First-principles data

AM05 predicts that a (100)-oriented SrMg2InSn surface (I4mm) (film 7.0 angstroms in thickness) has an E_vac − E_F of 2.92 eV.
DFT (PBEsol) predicts that Ni substituting for B in Mg3BN3 (P4/mmm) (1 in 4) has a substitution energy of 3.09 eV.
HSE06 hybrid DFT predicts that a neutral Au vacancy (site 1 of 2) in Sr2Au6AgZn (C2/m) (30-atom cell, from the pure elements) (remark: doubtful: it includes the strain energy of another functional's geometry) has an E_f of 0.47 eV.
MACE-MPA-0 (machine-learned potential) predicts that TaNi5 (C2/m) has a K_0 of 209 GPa.
When CaSnO3 (Pnma) is measured, the ionisation energy is 8.305 eV (film, 12 nm, in situ UPS). r²SCAN+rVV10+SOC gives a (10-11)-oriented ilmenite-type CaSnO3 surface (film 4.5 angstroms in thickness) a VBM depth below vacuum of 4.83 eV.
r2SCAN meta-GGA gives P_C (site 3 of 8) in Ti3Si5C8 (Pm) (1-in-16 replacement) a substitution energy of 1.50 eV.
HSE06 hybrid DFT gives ScNi4As2 (P42/mnm) a DOS near E_F (about ±0.4 eV) of 0.485 states/eV per atom.
When CdVO3 (Pnma) is measured, the volume is 13.39 Å³/atom (diffraction). HSE06+D3(BJ) predicts that CdVO3 (P-1) has a volume per atom of 13.7 Å^3/atom.
DFT (PBEsol) predicts that Cd_Pd (site 2 of 5) in ScNbPd14 (P4/mmm) (1-in-28 replacement) has a DOS near E_F (about ±0.4 eV) of 0.943 states/eV per atom.
PBEsol+DMFT predicts that a (11-20)-oriented CoNi2InSb surface (P-6m2) (film 4.1 angstroms in thickness) has a maximum long-time d-shell magnetic moment in the paramagnetic phase of 0.607 Bohr magnetons, a max. instantaneous d moment of 1.509 Bohr magnetons and a QP mass enhancement of 1.757.
TM predicts that Pb_Sn (site 5 of 7) in Ni6Sn7Bi (Pm) (1-in-14 replacement) has a DOS near E_F (about ±0.4 eV) of 0.451 states/eV per atom.
r2SCAN meta-GGA gives a (010)-oriented SrN6 surface (Fddd) (film 5.7 angstroms in thickness) a computed VBM–CBM gap of 4.35 eV.